Simulation summary

## Ge2Bi2Te5 [Cm], -2% biaxial strain in the (100) plane
PET-OMat-S (machine-learned potential) results
energy relative to the unstrained cell: 6.230 meV/atom
mean in-plane stress, positive in tension: -1.518 GPa

## ordered InP0.6As0.4 [Cm], under uniaxial strain of -2.4% in the [010] direction
LDA results
calculated band gap: 0.00 eV
observed: InP0.6As0.4 (alloy, F-43m): band gap 0.93 eV (film, 4 K, photoluminescence)

## LaAu [Cmcm], (001) plane strained biaxially by +1%
GGA-PBEsol results
volume: 26.8 Å³ per atom

## RuO2 [Pa-3]
LDA results
density of states within about 0.4 eV of the Fermi level: 0.485 states/eV per atom